Simulation summary

alpha-quartz silicon dioxide (P3221, trigonal)
functional: DFT (PBEsol)
remark: doubtful: it includes the strain energy of another functional's geometry
formation energy: -2.76 eV per atom
experiment: formation enthalpy -910.9 kJ/mol (298 K, Kubaschewski thermochemical tables)

monoclinic ordered Sn0.5Ge0.5Se0.5S0.25Te0.25 (Pm, monoclinic)
functional: PET-MAD-S 1.6 (machine-learned potential)
remark: doubtful: it includes the strain energy of another functional's geometry
formation energy: -0.24 eV per atom

Janus PtSSe, two-dimensional (2D) nanosheet, 1 layer
functional: PET-MAD-S 1.6 (machine-learned potential)
remark: doubtful: it includes the strain energy of another functional's geometry
formation energy: -0.43 eV per atom

rhombohedral PdAu (R-3m, rhombohedral)
functional: revPBE
remark: doubtful: it includes the strain energy of another functional's geometry
formation energy: 0.00 eV per atom

GaAl4P5 (I-4m2)
functional: MACE-MPA-0+D3(BJ) (machine-learned potential)
formation energy: -0.55 eV per atom

trigonal lithium indium telluride (LiInTe2) (P3m1, trigonal)
functional: PET-OMat-S (machine-learned potential)
formation energy: -0.59 eV per atom

cubic ordered Mg0.5Zn0.5In2O4 (F-43m, cubic)
functional: r2SCAN meta-GGA
formation energy: -1.94 eV per atom

monoclinic ordered InAl0.5Ga0.5O3 (Cm, monoclinic)
functional: DFT (PBEsol)
formation energy: -1.99 eV per atom

orthorhombic W2MoSi6 (C222, orthorhombic)
functional: DFT-LDA
formation energy: -0.43 eV per atom

orthorhombic Y3ScIn2N6 (Pmmm, orthorhombic)
functional: DFT-LDA
remark: doubtful: it includes the strain energy of another functional's geometry
formation energy: -1.37 eV per atom

monoclinic ordered Hf0.5Ti0.5SnS4 (C2/m, monoclinic)
functional: DFT (PBE)
formation energy: -0.85 eV per atom

cubic Sr6SnPbO2 (Fm-3m, cubic)
functional: MACE-MPA-0 (machine-learned potential)
formation energy: -1.54 eV per atom